{"compound": "Cd2GeO4", "space_group": "No. 12", "experiment": "Cd2GeO4 (Pnma): volume = 13.54 Å³/atom (diffraction)", "method": "PBEsol", "V/N [Å³ per atom]": 11.7}
{"compound": "LiHSe", "space_group": "No. 38", "method": "r2SCAN+rVV10", "V/N [Å³ per atom]": 17.7}
{"compound": "Pd5SnSe2", "space_group": "No. 139", "method": "r2SCAN+D3(BJ)", "V/N [Å³ per atom]": 17.8}
{"compound": "BeZnS2", "space_group": "P-4m2", "system": "+3% uniaxial strain along [001]", "method": "r2SCAN", "V/N [Å³ per atom]": 17.1}
{"compound": "Mg2PdGa3", "space_group": "Pmm2", "method": "PET-OMat-S (machine-learned potential)", "V/N [Å³ per atom]": 18.0}
{"compound": "FeIr2Rh", "space_group": "I-4m2", "method": "LDA", "remark": "doubtful", "V/N [Å³ per atom]": 12.9}
{"compound": "SrIrRhB2", "space_group": "No. 119", "method": "PBEsol", "V/N [Å³ per atom]": 15.8}
{"compound": "Nb2WB6", "space_group": "R-3m", "method": "rSCAN", "V/N [Å³ per atom]": 9.1}
{"compound": "Y2ScInN4", "space_group": "P4/mmm", "method": "PET-MAD-S 1.6 (machine-learned potential)", "V/N [Å³ per atom]": 13.4}
{"compound": "CuF3", "space_group": "No. 167", "system": "-2.4% biaxial strain in the (10-10) plane", "method": "WC", "V/N [Å³ per atom]": 10.8}
{"compound": "RbMgTlF4", "space_group": "No. 107", "method": "PET-OMat-S (machine-learned potential)", "V/N [Å³ per atom]": 17.2}
{"compound": "LaScTa2O8", "space_group": "No. 5", "system": "-1% biaxial strain in the (100) plane", "method": "r2SCAN+SOC", "V/N [Å³ per atom]": 12.3}
{"compound": "ordered Sn0.25Ge0.75O", "space_group": "No. 1", "system": "+1.5% biaxial strain in the (001) plane", "method": "r2SCAN+rVV10", "V/N [Å³ per atom]": 16.8}
{"compound": "CaRu2Zn2B", "space_group": "No. 123", "method": "r2SCAN", "V/N [Å³ per atom]": 15.8}
{"compound": "Ti2WAl5", "space_group": "No. 47", "method": "SCAN", "V/N [Å³ per atom]": 15.4}
{"compound": "Ga2Ge2O7", "space_group": "No. 227", "method": "r2SCAN", "V/N [Å³ per atom]": 9.6}
{"compound": "CaRuO4", "space_group": "No. 88", "system": "-0.5% biaxial strain in the (001) plane", "method": "MACE-MPA-0 (machine-learned potential)", "V/N [Å³ per atom]": 13.5}
{"compound": "BiSbO4", "space_group": "No. 88", "experiment": "BiSbO4 (C2/c): volume = 12.86 Å³/atom (293 K, diffraction)", "method": "SG4", "V/N [Å³ per atom]": 13.5}
{"compound": "Hf2ZrTi3N6", "space_group": "C2/m", "method": "SCAN+rVV10", "V/N [Å³ per atom]": 10.6}
{"compound": "In7AlN8", "space_group": "P3m1", "method": "PBEsol", "V/N [Å³ per atom]": 14.8}
{"compound": "YSH", "space_group": "No. 194", "system": "-1% biaxial strain in the (11-20) plane", "method": "r2SCAN", "V/N [Å³ per atom]": 15.0}
{"compound": "Si3C", "space_group": "No. 160", "method": "LDA", "V/N [Å³ per atom]": 14.0}
{"compound": "ReTiMoS6", "space_group": "P3m1", "method": "r2SCAN+D3(BJ)", "V/N [Å³ per atom]": 18.0}
{"compound": "Rb2Li2SSe", "space_group": "No. 99", "method": "PET-MAD-S 1.6 (machine-learned potential)", "V/N [Å³ per atom]": 25.0}
{"compound": "Zr6PtSb2", "space_group": "No. 189", "method": "PBEsol", "V/N [Å³ per atom]": 21.3}
{"compound": "LiMgCuSn", "space_group": "No. 216", "method": "HSE06", "V/N [Å³ per atom]": 16.8}
{"compound": "rhombohedral BaBiO3", "system": "+1.6% uniaxial strain along [0001]", "experiment": "unstrained BaBiO3 (R-3): volume = 16.52 Å³/atom (diffraction)", "method": "rMS-RPBEl", "V/N [Å³ per atom]": 17.3}
{"compound": "AuCu3", "space_group": "No. 194", "experiment": "AuCu3 (Pm-3m): volume = 13.08 Å³/atom (diffraction)", "method": "r2SCAN", "V/N [Å³ per atom]": 13.0}
{"compound": "Pd3Ag", "space_group": "Pmm2", "method": "PET-OMAD-S (machine-learned potential)", "V/N [Å³ per atom]": 15.0}
{"compound": "Ca2SnS3", "space_group": "No. 164", "method": "MS1", "V/N [Å³ per atom]": 24.3}
{"compound": "LaN2", "space_group": "No. 139", "method": "r2SCAN+D4", "V/N [Å³ per atom]": 14.3}
{"compound": "SbAlPAs", "space_group": "No. 9", "method": "MACE-MPA-0 (machine-learned potential)", "V/N [Å³ per atom]": 23.8}